First-principles data

Q: What does Stillinger-Weber (force field) give for ordered Cd0.4Zn0.6S0.8Se0.2 [No. 44]?
A: The frequency of the lowest Γ-point optical mode (negative values denote imaginary frequencies) is 51.97 1/cm.

Task: estimate the HSE06 hybrid DFT result for Se at the Te position (next to 2 Hg and 2 Zn) in ordered Cd0.25Hg0.25Zn0.5Te [No. 115] (Se doping level: 12.5%).
Answer: cell parameter a 4.445 Å, unit-cell parameter c 12.66 Å, mean dopant–neighbour distance over the 4 closest atoms 2.614 Å and per-atom volume change ΔV/V_0 -2.447 %

Q: What does HSE06 hybrid DFT give for As at the O position (site 4 of 5) in strontium pyrotantalate [No. 63] (1 out of 28) (remark: doubtful)?
A: The calculated widest DOS gap near the Fermi level E_F is 1.563 eV.
Experimentally, undoped Sr2Ta2O7 (Cmcm) has a band gap of 4.6 eV.

Q: What does GGA-PBEsol give for the (100) surface of SrAu2ZnGa [I-4m2] (6.4 Å film)?
A: The work function is 3.58 eV.

Q: What does GGA-PBEsol give for a neutral H interstitial in Tl2PtCl5Br [I4mm] (36-atom cell) (remark: doubtful)?
A: The cell spin magnetic moment is 0.500 μB and the largest local spin magnetic moment μ_spin is 0.225 μB.

Q: What does r2SCAN+D3(BJ) give for Ba2Sr2Zn [No. 139]?
A: The D(E) averaged from about 0.4 eV below to about 0.4 eV above E_F is 1.087 states/eV per atom.

Task: estimate the SCAN+rVV10 result for SrSnF6 [Fm-3m] (remark: doubtful: it includes the strain energy of another functional's geometry).
Answer: heat of formation -3.30 eV atom⁻¹

Q: What does GGA-PBEsol give for the (110) surface of MgRhSb [F-43m] (8.7 Å film)?
A: The D(E) averaged from about 0.2 eV below to about 0.2 eV above E_F is 0.559 states/eV per atom.

Task: estimate the r2SCAN meta-GGA result for a neutral Ge-on-Hf antisite (site 2 of 2) in Hf3GeO8 [P2/m] (24-atom cell, from the pure elements).
Answer: formation enthalpy 6.59 eV

Task: estimate the vdW-DF-C09 result for Hf3V2Se10 [P-1].
Answer: D(E) averaged from about 0.4 eV below to about 0.4 eV above E_F 0.505 states/eV per atom, spin polarisation near the Fermi level 72.38 % and largest local spin magnetic moment μ_spin 1.328 μB

Task: estimate the PET-OMAD-S (machine-learned potential) result for ordered Pb2SnTe2.5Se0.5 [No. 12].
Answer: transverse elastic wave velocity in the polycrystal 1.682 km s⁻¹ and θ_D from the mean sound velocity 176.1 K

Q: What does GGA-PBEsol give for Ni3AuPb6 [No. 12]?
A: The mean atomic volume is 22.0 Å3/atom.

Task: estimate the GGA-PBEsol result for Mg5Ag4Cu [No. 123].
Answer: D(E) averaged from about 0.2 eV below to about 0.2 eV above E_F 0.270 states/eV per atom

Q: What does HSE06 hybrid DFT give for ordered Sr0.5Ca0.5RuPb2O6 [No. 2]?
A: The largest local spin magnetic moment μ_spin is 1.860 μB.

Q: What does r2SCAN meta-GGA give for Ag2Hg6BiSbO12 [No. 148]?
A: The B_0 is 55 GPa.

Q: What does HSE06 hybrid DFT give for Cl at the P position (4-fold site) in Sr2Pd4P3 [No. 119] (1 out of 15)?
A: The D(E) averaged from about 0.4 eV below to about 0.4 eV above E_F is 0.250 states/eV per atom.

Task: estimate the rigid-ion Morse (force field) result for the (10-10) facet of B8 barium monoxide (film thickness 13.0 Å).
Answer: γ_surf 0.84 J/m^2

Q: What does r2SCAN meta-GGA give for the (10-10) facet of CrPdAs [No. 189] (film thickness 22.4 Å)?
A: The D(E) averaged from about 0.2 eV below to about 0.2 eV above E_F is 0.263 states/eV per atom, the spin polarisation near the Fermi level is 36.55 % and the largest local spin magnetic moment μ_spin is 3.768 μB.

Task: estimate the HSE06 hybrid DFT result for a neutral vacant Sn site (8-fold site) in In5Ga2Sn4 [No. 12] (33-atom cell, chemical potentials of the pure elements) (remark: doubtful: it includes the strain energy of another functional's geometry).
Answer: formation enthalpy 0.08 eV

Task: estimate the rVV10 result for a neutral vacant Cu site in Ag2CuSn [No. 123] (32-atom cell, chemical potentials of the pure elements) (remark: doubtful: it includes the strain energy of another functional's geometry).
Answer: formation enthalpy -0.07 eV

Task: estimate the DFT-LDA result for the (100) surface of Pd4Au2Cu5 [C2/m] (12.8 Å film).
Answer: work function 4.91 eV

Task: estimate the HSEsol result for Cu3NiTe2Se2 [No. 35].
Answer: mean atomic volume 22.0 Å3/atom

Q: What does GGA-PBEsol give for LaNi2Al5 [Immm]?
A: The mean atomic volume is 16.8 Å3/atom.

Q: What does HSE06 hybrid DFT give for Au at the Pd position (11-fold site) in Pd2Ge [No. 157] (1 out of 18)?
A: The D(E) averaged from about 0.4 eV below to about 0.4 eV above E_F is 0.150 states/eV per atom.